Calculated properties

As1 La3 P1 (C2/m, No. 12) was studied in r2SCAN, where its mean P–neighbor distance (6 nearest neighbors) equals 2.986 Å and its mean As–neighbor distance (6 nearest neighbors) equals 3.028 Å.

Al1 Ge1 Sb1 (R3̄m, No. 166) was studied in PBEsol, where its elastic-constant Debye temperature TD equals 268.7 K.

Within LDA, CrF₆ (chromium hexafluoride) (R3̄, No. 148) (pressure: 2 GPa) is found to have a lowest zone-center optical phonon frequency (negative if imaginary) of 123.8 cm-1.

Se2 Sn1 Zn1 (R3m, No. 160) (pressure: 1 GPa) was studied in r2SCAN+rVV10, where its lowest zone-center optical phonon frequency (negative if imaginary) equals 38.26 cm-1.

Within HSE06, As1 Bi3 Nb2 Ta2 (Pmm2, No. 25) is found to have a formation energy from the elements of 0.10 eV atom⁻¹.

S2 Se4 Sn3 (Cm, No. 8) ((001) plane strained biaxially by +0.5%) was studied in r2SCAN+D3(BJ), where its cell volume per atom equals 25.4 Å³/atom.

In experiments on unstrained WSe2 (P63/mmc), the thermal conductivity is 40 W/(m K) (in the basal plane, 295 K, time-domain thermoreflectance) and the thermal conductivity is 2.45 W/(m K) (along c, 295 K, time-domain thermoreflectance). Within PET-OMAD-S+D3(BJ) (machine-learned potential), 2H-tungsten diselenide (uniaxial strain ∥ [112̄0]: -1.5%) is found to have a mean phonon thermal conductivity κph at a temperature of 300 K of 43.87 W/mK, a lattice thermal conductivity perpendicular to the c axis at 300 K of 63.00 W/mK, a κL,c(300 K) of 5.602 W/mK and a κl,avg (300 K, no isotope scattering) of 48.27 W/mK.

La2PtZn (Amm2) was studied in rMS-RPBEl, where its density of states N(E) averaged over approximately EF ± 0.2 eV equals 0.914 states/eV per atom and its average electron speed at the Fermi level equals 2.772 10⁵ m/s.

Mg2 Te5 Zn3 (Imm2, No. 44) was studied in HSE06 (remark: doubtful: it includes the strain energy of another functional's geometry), where its formation energy from the elements equals -0.78 eV atom⁻¹.

Be1 Se1 Te1 Zn1 (P3m1, No. 156) (pressure: 1.5 GPa) was studied in PET-OMat-S (machine-learned potential), where its mean phonon thermal conductivity κph at a temperature of 300 K equals 19.18 W/mK, its lattice thermal conductivity perpendicular to the c axis at 300 K equals 21.13 W/mK, its κL,c(300 K) equals 15.30 W/mK and its κl,avg (300 K, no isotope scattering) equals 20.86 W/mK.

Cr2 O6 Sr3 (I4/mmm, No. 139) was studied in r2SCAN, where its cell volume per atom equals 13.6 Å³/atom.

Within OFR2, Y3Ga (Pm-3m) is found to have a density of states N(E) averaged over approximately EF ± 0.2 eV of 1.234 states/eV per atom and an average electron speed at the Fermi level of 2.839 10⁵ m/s.

Within PBEsol, Al1 As5 Ga2 Sc2 (I4̄m2, No. 119) is found to have a cell volume per atom of 24.7 Å³/atom.

Cu1 Ga3 Sb2 Se2 (P4̄m2, No. 115) (in the unit cell of CuGa₃As₂Se₂) was studied in PBEsol (remark: without LO-TO splitting), where its maximum zone-center phonon frequency (no LO-TO splitting) equals 276 cm-1.

Co1 V1 (P2₁/m, No. 11) was studied in HSE06, where its calculated bandgap energy equals 0.00 eV.

Be2Hg2STe3 (Pmm2) (-1% biaxial strain in the (001) plane) was studied in PET-OMAD-S+D3(BJ) (machine-learned potential) (remark: without LO-TO splitting), where its maximum zone-center phonon frequency (no LO-TO splitting) equals 518 cm-1.

Al1 Ga1 Hf1 Ti1 (Pmmm, No. 47) was studied in HISS, where its lowest zone-center optical phonon frequency (negative if imaginary) equals 150.4 cm-1.

Within PBEsol, Mg2CdZn2O5 (I-4m2) is found to have a cell volume per atom of 12.6 Å³/atom.

TiSiO4 (I41/amd) was studied in PET-MAD-S 1.6+D3(BJ) (machine-learned potential), where its cell volume per atom equals 9.6 Å³/atom.

Within r2SCAN, Co1 Mn8 (I4/mmm, No. 139) (in the unit cell of CoNi₈) (remark: doubtful) is found to have a density of states N(E) averaged over approximately EF ± 0.2 eV of 0.629 states/eV per atom, a spin polarisation in the vicinity of the Fermi level of 64.93 % and a largest atomic spin magnetic moment of 2.768 μ_B.

Al1 Ga1 Pt2 Sr1 (I4̄m2, No. 119) was studied in HSE03 (remark: without LO-TO splitting), where its maximum zone-center phonon frequency (no LO-TO splitting) equals 270 cm-1.

Within r2SCAN+D3(BJ), Cs2 I6 K1 La1 (R3, No. 146) (in the unit cell of KLaTl₂I₆) is found to have a calculated lowest direct band-gap energy E_dir of 3.942 eV.

Within PBEsol, N4 Y1 Zr3 (Pm3̄m, No. 221) (remark: without LO-TO splitting) is found to have a maximum zone-center phonon frequency (no LO-TO splitting) of 556 cm-1.

Within HSE06, Ge1 Ru3 Si3 Zr2 (Amm2, No. 38) is found to have a density of states N(E) averaged over approximately EF ± 0.2 eV of 0.320 states/eV per atom.